PBE+D3(BJ) run on ReSSe in R3m, rhombohedral finished: average DOS within approximately ±0.2 eV of the Fermi level = 0.715 states/eV per atom, average vF = 3.402 10⁵ m/s, G_Hill = 26.87 GPa, E_Hill = 69.31 GPa, c11 = 142.6 GPa, c12 = 7.14 GPa
LDA run on InGaNAs in R3m, rhombohedral (remark: without LO-TO splitting) finished: highest-frequency Γ mode without LO–TO splitting = 559 cm^-1
GLLB-SC run on disilicon dinitride oxide in Cmc21, orthorhombic finished: electron effective mass m* = 0.48 m₀
r2SCAN run on SnSiO4 in Cmmm, -1.6% uniaxial strain along [100] finished: volume = 9.8 Å3/atom
LDA run on TiSiO4 in I-4 (remark: doubtful) finished: electron effective mass m* = 3.65 m₀
PET-MAD-S 1.6 (machine-learned potential) run on HfTi2TaSi8 in Pm finished: G_Hill = 97.15 GPa, E_Hill = 237.1 GPa, Hill-averaged Poisson ratio = 0.220, vL (polycrystal) = 6.510 km s⁻¹, polycrystalline transverse sound velocity = 3.900 km s⁻¹, θD from elastic constants = 524.1 K
r2SCAN run on SrTi2ZrO6 (strontium titanium zirconium oxide) in P4/mmm, tetragonal, at 8 GPa finished: calculated band gap = 0.00 eV
PBEsol run on RuCo3Si4 (ruthenium cobalt silicide) in R3, rhombohedral, +1% [1-100] uniaxial strain finished: a-axis lattice constant = 6.362 Å, c lattice constant = 7.774 Å, calculated density = 7.179 g cm⁻³, mean nearest-neighbour (NN) spacing = 2.307 Å, d_min(Ru–first shell) = 2.361 Å, d_max from Ru to its first coordination shell = 2.805 Å
Tersoff (force field) run on GeSi7 in R3m, rhombohedral, -1% biaxial strain parallel to (0001) finished: volume = 20.0 Å3/atom
PBEsol run on SrAgMnAs2 (strontium silver manganese arsenide) in I-4m2, tetragonal finished: average DOS within approximately ±0.2 eV of the Fermi level = 0.282 states/eV per atom, spin polarization near EF = 51.89 %, largest atomic spin magnetic moment = 3.648 μB
PBEsol run on SrCu4As2 in R-3m finished: average DOS within approximately ±0.2 eV of the Fermi level = 0.241 states/eV per atom
r2SCAN run on HfSiO in P4/nmm, tetragonal (remark: doubtful) finished: average DOS within approximately ±0.2 eV of the Fermi level = 0.140 states/eV per atom
CHGNet 0.3.0 (machine-learned potential) run on Sn8S7Se in P2/m, monoclinic finished: volume = 25.4 Å3/atom
PBEsol run on potassium hexachloromolybdate(IV) in Fm-3m, cubic, +2.25% (111) biaxial strain, out-of-plane dimension fixed finished: mean nearest-neighbour (NN) spacing = 2.608 Å, d_min(Mo–first shell) = 2.369 Å, d_max from Mo to its first coordination shell = 2.369 Å
PBEsol run on InGaAlN3 (indium gallium aluminum nitride) in Cm, monoclinic, +1.5% biaxial strain parallel to (001) finished: d_max from N to its first coordination shell = 2.163 Å, ε⊥ (normal to the (001) plane) = -1.294 %
MACE-MPA-0 (machine-learned potential) run on TiIrCo2 in P4/mmm (remark: without LO-TO splitting) finished: highest-frequency Γ mode without LO–TO splitting = 248 cm^-1
SevenNet-l3i5 (machine-learned potential) run on Fe-Co-Ga compound FeCoGa2 in P21, monoclinic finished: formation energy per atom = -0.17 eV per atom
PBE+D3 run on fluorite-type silicon dioxide finished: calculated Eg^dir = 2.071 eV [experiment: SiO2 (P42/mnm): optical gap = 8.75 eV (single crystal, 290 K, optical absorption threshold)]
mBJ run on GaAlP2 (gallium aluminum phosphide) in Cm, monoclinic, +1.2% [010] uniaxial strain finished: orientationally averaged effective hole mass (harmonic average) = 0.446 m₀
PBEsol run on Pb2Nb2O7 (lead niobium oxide) in Fd-3m, cubic finished: orientationally averaged effective hole mass (harmonic average) = 1.724 m₀
PBEsol run on LaScB2O6 in R-3, +0.75% uniaxial strain along [11-20] finished: calculated band gap = 4.70 eV
AM05 run on Y3Sc2InN6 (yttrium scandium indium nitride) in Cm, monoclinic finished: orientationally averaged effective hole mass (harmonic average) = 0.388 m₀
PBEsol run on CaGaN in P4/nmm finished: average DOS within approximately ±0.2 eV of the Fermi level = 0.146 states/eV per atom
optB88-vdW run on K2ClBr in C2/m, +6.75% shear strain between [100] and [010] finished: electron effective mass m* = 0.40 m₀